Computed values

the sodium platinum oxide Na2PtO2 (Immm) was studied in DFT (PBE), where its theoretical direct gap Eg,dir equals 1.928 eV.

the scandium gallium oxide ScGaO3 (R3c) was studied in GW (G0W0 from PBEsol), where its theoretical direct gap Eg,dir equals 5.657 eV.

Within r2SCANh, benitoite-type BaO9Si3Ti (biaxially strained by +0.5% in the (10-10) plane) is found to have a theoretical direct gap Eg,dir of 4.650 eV.

O8Si3Ti (C2/m) was studied in hybrid DFT (HSE06), where its theoretical direct gap Eg,dir equals 3.493 eV.

Within DFT (LDA), Zn2SnGeO6 (R3) (at 4 GPa) is found to have a theoretical direct gap Eg,dir of 1.740 eV.

Within PBE0@PBE, B1 ClLi is found to have a theoretical direct gap Eg,dir of 8.662 eV. When it is measured, the band gap is 9.5 eV (approximate, exciton absorption not clearly separated, optical absorption).

the lithium oxide Li2O (Pn-3m) was studied in r2SCANh, where its theoretical direct gap Eg,dir equals 4.565 eV.

GeO4Ti (Cmmm) (biaxially strained by +1.6% in the (001) plane) was studied in GW (G0W0 from PBE), where its theoretical direct gap Eg,dir equals 2.777 eV.

the gallium indium oxide GaInO3 (R3c) (biaxially strained by -1.5% in the (0001) plane) was studied in HSE06@PBE, where its theoretical direct gap Eg,dir equals 3.144 eV. In the lab, unstrained GaInO3 (β-Ga2O3 type, C2/m) shows a band gap of 3.3 eV (approximate).

Within PBEsol+D3(BJ), the gallium aluminum nitride GaAlN2 (P3m1) (+2% biaxial strain in (0001), no Poisson relaxation) is found to have a theoretical direct gap Eg,dir of 2.581 eV.

Within PBE0@PBE, a 2D form of indium gallium telluride InGa5Te6 (both in-plane lattice constants changed by -1.2%) is found to have a theoretical direct gap Eg,dir of 2.711 eV.

the barium yttrium tantalum oxide Ba2YTaO6 (P4/mmm) (-1% strain applied along the [110] axis) was studied in DFT (PBE), where its theoretical direct gap Eg,dir equals 2.471 eV. When unstrained Ba2YTaO6 (Fm-3m) is measured, the band gap is 4.6 eV (powder, diffuse reflectance).